Simulation summary

Q: What does PBEsol give for the (10-10) surface of ReB3 in P-6m2?
A: The surface energy per unit area is 3.29 J/m².

Q: What does r²SCAN, with independent particles give for Ti3WN4 in #221?
A: The imaginary part of the film's refractive index at 365 nm is 1.26 and the Re(ñ) of the film at 365 nm is 1.57.

Task: estimate the r²SCAN result for Ca9Pd in #164.
Answer: largest atom-resolved magnetic moment 0.03 Bohr magnetons, μ0M 0.02 T and absolute spin polarisation at the Fermi level 14 %

Task: estimate the r²SCAN result for Ga4SnSb3 in I-42m.
Answer: modulus of rigidity (G) 22 GPa and elastic modulus 57 GPa

Task: estimate the r²SCAN+D4 result for GeTe in #62.
Answer: volume 28.7 Å³/atom
In experiments on GeTe (Fm-3m), the volume is 27.27 Å³/atom (diffraction).

Q: What does r²SCAN give for CoSb2-type RhP2 (carriers: holes, per-atom: 0.1)?
A: The SC transition temperature (r2SCAN, hole-doped, 0.1 h⁺/atom) is 5.8 K, the superconducting critical temperature Tc at a hole doping of 0.1 per atom (anisotropic theory, r2SCAN) is 6.5 K, the r2SCAN electron-phonon coupling constant λ at a doping of 0.1 holes per atom is 0.65 and the r2SCAN logarithmically averaged phonon energy ħω_log at a doping of 0.1 holes per atom is 19.2 meV.

Task: estimate the HSE06 result for BiTaNb2S6 in #182.
Answer: volume 20.5 Å³/atom

Task: estimate the r²SCAN result for ZnAl2SiN4 in I-4.
Answer: volume 10.3 Å³/atom